C4H10ClNO2 (P21/c): theory against experiment

Volume. Calculations give 8.74 Å³/atom with r2SCAN+rVV10. Measurements give 9.06 Å³/atom (123 K, diffraction) and 9.54 Å³/atom (150 K, diffraction).